Formula	Symmetry	System	experiment	Method	Remark	Calculated energy band gap [eV]
Ba2CrNbO6	Fm-3m	-	-	r2SCAN+rVV10	not the ground state	1.6
Nb2WMo4	Fmm2	at 4 GPa	-	LDA	-	0.0
W2Mo2NbCrC6	Cm	-1.2% biaxial strain in the (001) plane	-	HSE	-	0.0
Cs4Li2PBi	Amm2	-	-	DD-RSH-CAM	-	1.5
HgZn2S3	#1	-	-	r2SCAN+rVV10	-	1.1
r-Al2Ti	-	+1% (001) biaxial strain	-	r²SCAN	-	0.0
Ga4Mn	#229	-	band gap 0 eV (a metal, no gap)	HSE	not the ground state	0.0
Al2Zn5Ca2	#123	keeping the Ca2Ag5Al2 lattice	-	rSCAN	-	0.0
Al2Ni4IrRuC	#123	-	-	optPBE-vdW	-	0.0
lead zirconium oxide	#38	uniaxially strained by -0.75% along [001]	-	DD-r2SCANH	-	4.3
Ir3AgCu4	Cm	+1% biaxial strain in the (001) plane, other dimensions held	-	r²SCAN	-	0.0
MgCoMn2	#216	-	-	HSE	doubtful	0.0